DFT results

r2SCAN predicts that Pd₇La in P6₃/mmc, no. 194 has a heat of formation of -0.42 eV/atom. r2SCAN predicts that TiHf₄N₄ in I4/m, no. 87 has a heat of formation of -1.71 eV/atom. r2SCAN predicts that HfY₂O₅ in C2/c, no. 15 has a heat of formation of -3.80 eV/atom. r2SCANh predicts that BeZn₄Ca₁₅O₂₀ in P1, no. 1 has a heat of formation of -2.80 eV/atom. r2SCAN gives Al₂PdFe₂B₂ in Cmmm, no. 65 a heat of formation of -0.46 eV/atom. HSE06 predicts that PdK₂S in P3₁21, no. 152 has a heat of formation of -0.70 eV/atom. r2SCAN+rVV10 predicts that Ba2Ac3O2N2H in I4/mmm has a heat of formation of -1.73 eV/atom. In the lab, TiK2O3 (Cmcm) shows a formation enthalpy of -1610 kJ/mol, or -2.781 eV/atom. r2SCAN predicts that TiK₂O₃ in Cmcm, no. 63 has a heat of formation of -2.65 eV/atom. r2SCAN predicts that Nb₂TiO₃ in P4/mmm, no. 123 has a heat of formation of -2.41 eV/atom. r2SCAN predicts that SnB₆ in P3̄m1, no. 164 has a heat of formation of 0.08 eV/atom. HSE06 gives Cu₂AlO₅B in P2₁/c, no. 14 a heat of formation of -1.89 eV/atom. r2SCAN predicts that PtNi₆Sb in Fm3̄m, no. 225 has a heat of formation of -0.07 eV/atom. HSE06 predicts that TiAu₂MgO₄ in C2/m, no. 12 has a heat of formation of -1.87 eV/atom. r2SCAN+rVV10 predicts that Sn₂ClF₅ in P1, no. 1 has a heat of formation of -2.39 eV/atom. r2SCAN predicts that Al₂BeLa₂O₇ in P4̄2₁m, no. 113 has a heat of formation of -3.42 eV/atom. PBEsol gives In₂GeTe in P4̄m2, no. 115 a heat of formation of -0.09 eV/atom. r2SCAN predicts that TcMo₂Ge₃Si₃ in Pnma, no. 62 has a heat of formation of -0.31 eV/atom. r2SCAN+rVV10 predicts that InZn₃LiS₅ in P1, no. 1 has a heat of formation of -1.01 eV/atom. r2SCAN predicts that V₁₇ScB₃₆ in P6/mmm, no. 191 has a heat of formation of -0.79 eV/atom. r2SCAN+U gives VMg₃O₄ in Cmmm, no. 65 a heat of formation of -2.81 eV/atom. r2SCANh gives KBa15Sr7GdAs16 in P1 a heat of formation of -1.29 eV/atom. Experiment gives TiMgO3 (R-3) a formation enthalpy of -1570 kJ/mol, or -3.26 eV/atom (298 K, Kubaschewski's thermochemical tables). HSE06 predicts that LiNbO3-type TiMgO₃ in R3c, no. 161 has a heat of formation of -3.07 eV/atom. r2SCAN predicts that AlRuFe₆Zr₄ in P3̄m1, no. 164 has a heat of formation of -0.29 eV/atom. r2SCAN gives Pt₃Co₂ in R3̄m, no. 166 a heat of formation of -0.09 eV/atom.